DFT results

r2SCAN run on Ru3Rh (space group P63/mmc) finished: E_form = 0.0 eV atom⁻¹
r2SCAN run on CuBe4Cd3Sn8P16 (space group I-4) finished: E_form = -0.2 eV atom⁻¹
r2SCAN+U run on Lu24Cu23TiO72 (space group P-1) finished: E_form = -2.3 eV atom⁻¹
r2SCAN run on TmPtGa5 (space group P4/mmm, no. 123) finished: E_form = -0.6 eV atom⁻¹
r2SCAN+rVV10 run on HgP (space group C2/m, no. 12) finished: E_form = 0.1 eV atom⁻¹
HSE06 run on MgAl10O16 (space group R3m, no. 160) finished: E_form = -3.1 eV atom⁻¹
r2SCAN+rVV10 run on AgZn6InTe8 (space group P-42m, no. 111) finished: E_form = -0.5 eV atom⁻¹
r2SCAN run on MgZnSn (space group F-43m, no. 216) finished: E_form = -0.1 eV atom⁻¹
HSE06 run on Ag2Zn2W2O9 (space group P-3c1, no. 165) finished: E_form = -1.6 eV atom⁻¹
r2SCANh run on Mg16HfSn15P32 (space group I-4) finished: E_form = -0.4 eV atom⁻¹
r2SCAN+D4 run on Y2Bi2As2Se3 (space group P-3m1, no. 164) finished: E_form = -1.0 eV atom⁻¹
HSE06 run on stannite Cu2HgGeTe4 finished: E_form = -0.2 eV atom⁻¹
r2SCAN run on Al48ZrGe11O96 (space group C2/m) finished: E_form = -3.0 eV atom⁻¹
r2SCAN+U+rVV10 run on Cu7V6O19 (space group P-1, no. 2) finished: E_form = -1.7 eV atom⁻¹
revTPSS run on ZrCuSiAs (space group P4/nmm, no. 129) finished: E_form = -0.7 eV atom⁻¹
HSE06 run on hexagonal GeO2 finished: E_form = -1.7 eV atom⁻¹ [experiment: formation enthalpy -551 kJ/mol (hexagonal, 298 K)]
r2SCAN run on Ca2ZnGe2 (space group C2/m, no. 12) finished: E_form = -0.6 eV atom⁻¹
r2SCAN run on sphalerite-type CdSe finished: E_form = -0.8 eV atom⁻¹ [experiment: CdSe (P63mc): formation enthalpy -32.6 kcal/mol (300 K)]
r2SCAN run on Sc5Pt4Si6 (space group Immm, no. 71) finished: E_form = -1.2 eV atom⁻¹
r2SCAN run on ScTi5N4 (space group C2/m) finished: E_form = -1.6 eV atom⁻¹
r2SCAN+U+rVV10 run on ZnAu2O4 (space group I41/amd, no. 141) finished: E_form = -0.6 eV atom⁻¹
r2SCAN+rVV10 run on Gd3InO6 (space group R-3, no. 148) finished: E_form = -3.3 eV atom⁻¹
r2SCAN run on Ca3Pd2Pb2 (space group Pbcm) finished: E_form = -0.7 eV atom⁻¹
r2SCAN run on Zr3Zn3C (space group Fd-3m, no. 227) finished: E_form = -0.6 eV atom⁻¹
HSE06 run on Mg4GeS6 (space group Cc, no. 9) finished: E_form = -1.2 eV atom⁻¹
r2SCAN+U+rVV10 run on CaFe2O4 (space group Cmcm, no. 63) finished: E_form = -2.2 eV atom⁻¹ [experiment: CaFe2O4 (Pnma): formation enthalpy -1480 kJ/mol (298 K, thermochemical tables)]
r2SCAN run on Mg2Si45B (space group R3, no. 146), nonmagnetic calculation finished: E_form = 0.1 eV atom⁻¹
r2SCAN run on Ag4SbSe5 (space group I4/m, no. 87) finished: E_form = -0.1 eV atom⁻¹
r2SCAN run on zinc-blende ZnSe (space group F-43m) finished: E_form = -0.8 eV atom⁻¹ [experiment: formation enthalpy -163 kJ/mol, or -0.8447 eV/atom (298 K)]
r2SCAN run on Zr2TcCu (space group Fm-3m) finished: E_form = -0.3 eV atom⁻¹
r2SCAN+rVV10 run on Hg7Cd8PtSe8S8 (space group P1, no. 1), nonmagnetic calculation finished: E_form = -0.4 eV atom⁻¹
r2SCAN run on DyEr6S8 (space group Fm-3m) finished: E_form = -2.3 eV atom⁻¹